Crystal  Symmetry  System  Functional  Remark  Result  expt.
K2NbSnO6  Fm-3m  neutral Nb-on-Sn antisite, 40-atom cell, from the pure elements  mBEEF  doubtful: it includes the strain energy of another functional's geometry  E_form -6.29 eV  -
Mg3RhCu2  -  (110) thin film, about 9 Å thick, with In for the outermost Mg  HSEsol  doubtful  D(E) averaged from about 0.2 eV below to about 0.2 eV above EF 0.292 states/eV per atom  -
Co5PtAl6  Cmmm  -  r2SCAN  -  D(E) averaged from about 0.4 eV below to about 0.4 eV above EF 0.382 states/eV per atom; spin polarization ratio near the Fermi energy 37.28 %; largest atomic spin magnetic moment 0.757 μB  -
CaScInO4  Cmc21, #36  -  r2SCAN  -  electron effective mass 0.46 m0  -
Ta2Mo5  R-3m, #166  -  PBEsol  -  D(E) averaged from about 0.2 eV below to about 0.2 eV above EF 0.462 states/eV per atom  -
WSSe  Pnma, #62  freestanding sheet, 1 layer  LDA  -  computed bandgap 1.70 eV  WSSe (P3m1): optical gap 1.9 eV (film, 1 layer, 0 K, photoluminescence)
SrAsH  P21/m, #11  -  HSE06  -  cell length a 4.375 Å; lattice constant b 4.787 Å; lattice constant c 6.473 Å; density 4.042 g/cm^3; mean nearest-neighbour distance 1.942 Å; conventional unit-cell parameter β 97.58 °  -
LuNi4Cd  F-43m  -  r2SCAN  -  D(E) averaged from about 0.4 eV below to about 0.4 eV above EF 0.785 states/eV per atom  -
GaB4As2P2Sb  P1, #1  -  HSE06  -  E_form -0.12 eV atom⁻¹  -
Pt3Pd7 (100)  C2/m, #12  20.6 Å film  MS-PBEl  -  work function Φ 4.85 eV  -
FeAuZn (110)  P4/nmm, #129  8.3 Å film  r2SCAN  -  surface energy per unit area 1.29 J m⁻²  -
Ag3SiTe4  I-42m  (100) surface, 15.4 Å film  HSE06  doubtful: it includes the strain energy of another functional's geometry  surface energy per unit area 0.22 J m⁻²  -
La2Pd4GeAs3  C222, #21  Si_As (5-fold site), 1 in 9  r2SCAN  -  cell length a 6.208 Å; lattice constant b 6.225 Å; lattice constant c 10.11 Å; mean dopant–neighbour distance over the 5 closest atoms 2.421 Å; volumetric strain based on volume per atom -0.327 %  -
CaSiN2  Pna21, #33  Ge_N (site 2 of 2), 1 in 16  LDA  -  total spin magnetic moment of the cell 1 μB; largest atomic spin magnetic moment 0.585 μB  -
Pb4GeTe5 (110)  I4, #79  14.2 Å film  vdW-DF2  -  computed direct band gap 1.159 eV  -
Li2HgHF6  C2/m, #12  Va_Li (q = 0), 30-atom cell  r2SCAN+SOC  -  D(E) averaged from about 0.4 eV below to about 0.4 eV above EF 0.242 states/eV per atom  -